compound  space group  system  theory  calculated band gap [eV]  observed
eta-Mn3N2  -  spin-unpolarized  OFR2  0.00  -
MgTe  P42/mnm  +1% uniaxial strain along [100], other dimensions held  TASK  4.68  unstrained MgTe (F-43m): band gap = 3.5 eV (quoted in the Experimental column of Table 1)
Tl2SnI6  Fm-3m  -  HSE06  0.59  -
In9Ir2Sr  P6/mmm, No. 191  -  r2SCAN  0.00  -
FeNa2S4Sn  Fmm2, No. 42  -  rSCAN  0.41  NaSn0.5Fe0.5S2 (alloy, trigonal, R-3m): band gap = 1.5 eV (powder)
C6H8O5  P2/c, No. 13  at a pressure of 4 GPa  HSE06+D3  3.55  -
ordered In0.5Al0.5As  P3m1, No. 156  -  r²SCAN0+SOC  1.93  -
Mo2Re2S5Se2Te  Pm, No. 6  +0.5% [100] uniaxial strain  HSE06+D3(BJ)  0.00  -
Cd4S7Sn3  Imm2, No. 44  -  r2SCAN  0.00  -
S3Sr  Aea2, No. 41  -  B3LYP  2.61  -
SeTe2Ti3  R32, No. 155  using the Zr3Te2Se cell parameters  optPBE-vdW  0.00  -
CdGeO3  R-3c  -  HSE06+D3(BJ)  2.81  -